{"compound": "CeCu2Si2", "space_group": "I4/mmm", "method": "PBEsol+D3(BJ)", "cell volume per atom [Å³ per atom]": 15.3, "measured": "volume = 16.59 Å³/atom (198 K, diffraction)"}
{"compound": "GaIr3Mg2", "space_group": "R-3m", "method": "DFT-r2SCAN", "cell volume per atom [Å³ per atom]": 16.1}
{"compound": "Be3MgS3Se", "space_group": "Pmm2", "method": "WC", "electron effective mass [mₑ]": 0.22}
{"compound": "BiGa", "space_group": "I4/m", "method": "PET-OMAD-S (machine-learned potential)", "cell volume per atom [Å³ per atom]": 25.3}
{"compound": "La4O12Ti3", "space_group": "R-3", "method": "MACE-MPA-0 (machine-learned potential)", "formation energy [eV atom⁻¹]": -3.50}
{"compound": "Sn6CSe2", "space_group": "C2/m", "method": "DFT-HSE06", "calculated band gap [eV]": 0.00}
{"compound": "ZnIn8", "space_group": "I4/mmm", "system": "at 2 GPa", "method": "DFT-PBEsol", "cell volume per atom [Å³ per atom]": 23.2}
{"compound": "MnPPd", "space_group": "P-62m", "method": "DFT-HSE06", "remark": "not the ground state", "calculated band gap [eV]": 0.00}
{"compound": "Ge2HfRu2", "space_group": "I4/mmm", "method": "DFT (LDA)", "density of electronic states g(E) within roughly 0.2 eV on either side of the Fermi level [states/eV per atom]": 0.365}
{"compound": "Lu3O14Ta2Y3", "space_group": "C2", "system": "+3.6% shear strain between [010] and [001]", "method": "DFT (LDA)", "calculated band gap [eV]": 3.31}
{"compound": "Al4As4SeZn", "space_group": "R3m", "method": "SG4", "cell volume per atom [Å³ per atom]": 22.7}
{"compound": "AgCa4O5", "space_group": "I4/m", "method": "r²SCAN+D3(BJ)", "remark": "doubtful: it includes the strain energy of another functional's geometry", "formation energy [eV atom⁻¹]": -2.68}
{"compound": "VCoSi", "space_group": "F-43m", "method": "DFT-PBEsol", "cell volume per atom [Å³ per atom]": 12.8, "measured": "VCoSi (Pnma): volume = 12.23 Å³/atom (293 K, diffraction)"}
{"compound": "BaCd2P2", "space_group": "P-3m1", "method": "PET-OMAD-S (machine-learned potential)", "cell volume per atom [Å³ per atom]": 24.8}
{"compound": "Al2Ru", "space_group": "I4/mmm", "system": "-2% uniaxial strain along [110]", "method": "AM05", "E_strain [meV per atom]": 5.486, "axial stress under uniaxial loading (tensile positive) [GPa]": -6.466}
{"compound": "ordered Sn0.25Ge0.75", "space_group": "I-42d", "method": "DFT-r2SCAN", "cell volume per atom [Å³ per atom]": 25.6}
{"compound": "Pt3SnTe8", "space_group": "P-3m1", "system": "+1% biaxial strain in the (0001) plane", "method": "rev-vdW-DF2", "density of electronic states g(E) within roughly 0.4 eV on either side of the Fermi level [states/eV per atom]": 0.411, "E_strain [meV per atom]": 2.069, "average in-plane stress (σ_xx + σ_yy)/2 (tensile > 0) [GPa]": 1.234}
{"compound": "HfNTi", "space_group": "P4/nmm", "system": "on the lattice of HfCrN", "method": "PET-OMat-S (machine-learned potential)", "B_0 [GPa]": 267}
{"compound": "AlAs2B4P3", "space_group": "Imm2", "method": "DFT-r2SCAN", "formation energy [eV atom⁻¹]": -0.27}
{"compound": "TiTcNiAl", "space_group": "F-43m", "system": "on the lattice of TiTcPtAl", "method": "DFT-HSE06", "net magnetization [Bohr magnetons per atom]": 0.00}
{"compound": "hcp In", "space_group": "P63/mmc", "method": "DFT-PBEsol", "wavenumber of the lowest-lying optical phonon at the Brillouin zone centre (negative if imaginary) [1/cm]": 40.23}
{"compound": "AmBr2", "space_group": "P21/c", "method": "EV93", "remark": "doubtful", "electron effective mass [mₑ]": 0.73}
{"compound": "anti-NiAs-type NNb", "system": "+3% uniaxial strain along [11-20]", "method": "DFT-PBEsol", "cell volume per atom [Å³ per atom]": 10.6, "measured": "unstrained NNb (P63/mmc): volume = 10.55 Å³/atom (diffraction)"}
{"compound": "Fe2Se6Sr", "space_group": "P-31m", "system": "at 0.5 GPa", "method": "DFT (LDA)", "remark": "doubtful: the cell's symmetry or starting geometry may have kept it from a lower structure", "net magnetization [Bohr magnetons per atom]": 0.11}
{"compound": "MoTlOF2", "space_group": "P4/mmm", "system": "P4/mmm order", "method": "PBEsol+DMFT", "largest paramagnetic-state d-shell local moment at long times [Bohr magnetons]": 1.582, "max. d-shell μ_inst [Bohr magnetons]": 2.096, "QP mass enhancement": 3.408}
{"compound": "Pb2SSe3Sn2", "space_group": "P3m1", "system": "at 1.5 GPa", "method": "TASK", "electron effective mass [mₑ]": 0.23}
{"compound": "Pd5In2", "space_group": "Cccm", "method": "r²SCAN+rVV10", "cell volume per atom [Å³ per atom]": 16.5}
{"compound": "C2CaO6Sn", "space_group": "R-3", "method": "DFT-r2SCAN", "formation energy [eV atom⁻¹]": -1.90}
{"compound": "CrNi4Se8", "space_group": "F-43m", "method": "DFT-PBEsol", "remark": "not the ground state", "formation energy [eV atom⁻¹]": -0.26}
{"compound": "Al3BN4", "space_group": "Imm2", "method": "SCAN", "calculated minimum direct energy gap [eV]": 3.417}
{"compound": "Mn2N", "space_group": "Pbcn", "system": "spins ferromagnetic", "method": "optB88-vdW", "remark": "doubtful: it includes the strain energy of another functional's geometry", "formation energy [eV atom⁻¹]": -0.39}
{"compound": "HfIrMnRh", "space_group": "P-42m", "method": "SCAN+rVV10", "calculated band gap [eV]": 0.00}